Within r2SCAN+SOC, Ga6AlAsSb6 (space group Imm2) (-1% uniaxial strain along [100]) is found to have a calculated minimum vertical band gap of 0.391 eV.
Within M06-2X, h-ScN (space group #194) is found to have a calculated minimum vertical band gap of 5.147 eV. When ScN (rock-salt, Fm-3m) is measured, the smallest direct gap is 2.1 eV.
CsRbLiInH6 (space group P3m1) was studied in HISS+SOC, where its calculated minimum vertical band gap equals 3.087 eV.
Within HSE06, stannite Cu₂ZnGeSe₄ (space group #121) (+1.8% shear strain between [001] and [100]) is found to have a calculated minimum vertical band gap of 0.899 eV, an E_strain of 0.907 meV/atom and a shearing stress (τ) of 0.730 GPa. In experiments on unstrained Cu2ZnGeSe4 (I-4), the band gap is 1.38 eV (powder, diffuse reflectance).